Computed values

At the PBEsol level, a neutral Ti monovacancy (VTi) (8-fold site) in Ti<sub>2</sub>Ni<sub>2</sub>Cu<sub>2</sub>InAl (P-4m2) (32-atom cell) shows an electronic density of states near the Fermi level (within about 0.4 eV) of 0.596 states/eV per atom.
According to PBEsol, a sheet of Hf2NbTe6 has an electronic density of states near the Fermi level (within about 0.4 eV) of 0.493 states/eV per atom.
At the r2SCAN+rVV10 level, IrNiAg<sub>5</sub> (Cm) shows an electronic density of states near the Fermi level (within about 0.4 eV) of 0.753 states/eV per atom.
At the PBEsol+D3(BJ) level, gold (Fm-3m) shows an electronic density of states near the Fermi level (within about 0.4 eV) of 0.290 states/eV per atom.
At the mBEEF level, Ta<sub>2</sub>V<sub>2</sub>GeSi (P4mm) shows an electronic density of states near the Fermi level (within about 0.4 eV) of 0.525 states/eV per atom.
At the r2SCAN level, a neutral B interstitial in Sr2CaCu2 (P4/mbm) (30-atom cell) shows an electronic density of states near the Fermi level (within about 0.4 eV) of 0.648 states/eV per atom.
At the r2SCAN level, a Rb substitutional on Ba (RbBa) (site 1 of 2) in BaAlGe (P6<sub>3</sub>/mmc) (1 in 16) shows an electronic density of states near the Fermi level (within about 0.4 eV) of 0.442 states/eV per atom.
At the HSE06 level, a neutral Ba vacancy (14-fold site) in Ba6PdN (C2/m) (32-atom cell) shows an electronic density of states near the Fermi level (within about 0.4 eV) of 0.812 states/eV per atom.
At the r2SCAN level, InAu<sub>2</sub>Sb (Pm) shows an electronic density of states near the Fermi level (within about 0.4 eV) of 0.386 states/eV per atom.
At the PBEsol level, Cu<sub>2</sub>AlFeS<sub>4</sub> (I-4) shows an electronic density of states near the Fermi level (within about 0.4 eV) of 0.478 states/eV per atom, a spin polarization around the Fermi energy of -18.09 % and a largest local magnetic moment (spin contribution) of 3.136 Bohr magnetons.
At the r2SCAN-L level, N substituting for O in Li3SrNb4O12 (Im-3) (1 in 24) shows an electronic density of states near the Fermi level (within about 0.4 eV) of 0.115 states/eV per atom.
According to HSE06, a neutral Rh-on-Hf antisite in Hf3Rh2In3 (P31m) (48-atom cell) has an electronic density of states near the Fermi level (within about 0.4 eV) of 0.354 states/eV per atom.
According to SCAN, SrMg<sub>2</sub>Sn<sub>2</sub> (P4/nmm) has an electronic density of states near the Fermi level (within about 0.4 eV) of 0.218 states/eV per atom.
At the vdW-DF-C09 level, TiMo6Co (C2/m) shows an electronic density of states near the Fermi level (within about 0.4 eV) of 0.953 states/eV per atom, a spin polarization around the Fermi energy of -4.08 % and a largest local magnetic moment (spin contribution) of 1.280 Bohr magnetons.
According to r2SCAN+SOC, a Ge substitutional on Ga (GeGa) (site 2 of 3) in Ca<sub>2</sub>Au<sub>3</sub>Ga<sub>4</sub>Al (C222) (1 in 12) has an electronic density of states near the Fermi level (within about 0.4 eV) of 0.375 states/eV per atom.
According to LAK, RhCuAl2 (Cmme) has an electronic density of states near the Fermi level (within about 0.4 eV) of 0.110 states/eV per atom.
At the r2SCAN+rVV10 level, a Co substitutional on Cu (CoCu) (6-fold site) in Cu<sub>4</sub>GaP<sub>10</sub> (R3m) (1 in 8) shows an electronic density of states near the Fermi level (within about 0.4 eV) of 0.261 states/eV per atom, a spin polarization around the Fermi energy of 0.91 %, a net spin magnetisation per cell of 2.82 Bohr magnetons and a largest local magnetic moment (spin contribution) of 2.137 Bohr magnetons.
At the LDA level, a neutral Pd antisite on the Sb site (PdSb) (site 3 of 3) in Sr<sub>2</sub>PdPt<sub>3</sub>Sb<sub>4</sub> (P-4m2) (30-atom cell) shows an electronic density of states near the Fermi level (within about 0.4 eV) of 0.472 states/eV per atom.
At the AM05 level, Ru<sub>5</sub>CuAl<sub>6</sub> (Immm) shows an electronic density of states near the Fermi level (within about 0.4 eV) of 0.560 states/eV per atom.
According to HSE06, Ge substituting for C (site 1 of 3) in Nb6C3N (R3) (1 in 12) has an electronic density of states near the Fermi level (within about 0.4 eV) of 0.343 states/eV per atom.
At the PBEsol level, a neutral Si antisite on the Ir site (SiIr) in IrNiGe<sub>2</sub>Si<sub>2</sub> (R-3m) (24-atom cell) shows an electronic density of states near the Fermi level (within about 0.4 eV) of 0.337 states/eV per atom.
At the r2SCAN+D3(BJ)-ATM level, a Sn substitutional on Ga (SnGa) in LaPd<sub>4</sub>Ga (Cmmm) (12.5% Sn) shows an electronic density of states near the Fermi level (within about 0.4 eV) of 0.358 states/eV per atom.
At the r2SCAN+SOC level, a W substitutional on Sc (WSc) (next to 7 Cu, 6 Sc and 1 Zn) in Sc<sub>6</sub>Cu<sub>5</sub>Zn (Cmmm) (1 in 18) shows an electronic density of states near the Fermi level (within about 0.4 eV) of 0.751 states/eV per atom.
According to AM05, a N substitutional on O (NO) (site 2 of 6) in MoW<sub>2</sub>O<sub>8</sub> (Amm2) (12.5% N) has an electronic density of states near the Fermi level (within about 0.4 eV) of 0.128 states/eV per atom.
According to HSE12, Y<sub>7</sub>LuAsP<sub>3</sub>Te<sub>4</sub> (C2) (middle pair) has an electronic density of states near the Fermi level (within about 0.4 eV) of 0.287 states/eV per atom.
According to r2SCAN, Fe<sub>5</sub>Co<sub>7</sub>Pt<sub>2</sub> (C2/m) has an electronic density of states near the Fermi level (within about 0.4 eV) of 0.579 states/eV per atom, a spin polarization around the Fermi energy of -54.68 % and a largest local magnetic moment (spin contribution) of 3.086 Bohr magnetons.
According to r2SCAN, Ba5Al5Si (P-6m2) has an electronic density of states near the Fermi level (within about 0.4 eV) of 0.436 states/eV per atom.
According to HSE06, Au substituting for Ge in Cu2Sb-type MnAlGe (P4/nmm) (1 in 8) has an electronic density of states near the Fermi level (within about 0.4 eV) of 0.329 states/eV per atom, a spin polarization around the Fermi energy of -32.93 %, a net spin magnetisation per cell of 25.9 Bohr magnetons and a largest local magnetic moment (spin contribution) of 3.510 Bohr magnetons.
According to HSE06, PtNi<sub>2</sub>B (Cmcm) has an electronic density of states near the Fermi level (within about 0.4 eV) of 0.336 states/eV per atom.
According to r2SCAN+D3(BJ)-ATM, a neutral Ag monovacancy (VAg) in Pd<sub>2</sub>AgCu<sub>5</sub> (I4/mmm) (32-atom cell) has an electronic density of states near the Fermi level (within about 0.4 eV) of 0.337 states/eV per atom.
According to PBEsol, Cu<sub>2</sub>MnGeS<sub>4</sub> (I-42m) (remark: doubtful: the moment doesn't fit the electron count, so bands are partly filled on this k-mesh) has an electronic density of states near the Fermi level (within about 0.4 eV) of 0.158 states/eV per atom, a spin polarization around the Fermi energy of 24.55 % and a largest local magnetic moment (spin contribution) of 3.990 Bohr magnetons. Measurements on Cu2MnGeS4 (Pmn21) find an ordered moment of 4.3 μB (for Mn, neutron diffraction).
At the r2SCAN level, a neutral S antisite on the Cr site (SCr) in Cr<sub>4</sub>NiGaS<sub>8</sub> (F-43m) (28-atom cell) (remark: doubtful) shows an electronic density of states near the Fermi level (within about 0.4 eV) of 0.209 states/eV per atom, a spin polarization around the Fermi energy of 78.92 %, a net spin magnetisation per cell of 19.96 Bohr magnetons and a largest local magnetic moment (spin contribution) of 2.896 Bohr magnetons.